NH3BH3 (Pmn21): theory against experiment

Density. Calculations give 0.84 g/cm³ with r²SCAN+rVV10 and 0.7 g/cm³ with PBE. Measurements give 0.7799 g/cm³ (orthorhombic (low-temperature), 200 K, from measured cell).

Volume. Calculations give 7.61 Å³/atom with r²SCAN+rVV10 and 9.14 Å³/atom with PBE. Measurements give 8.22 Å³/atom (200 K, diffraction).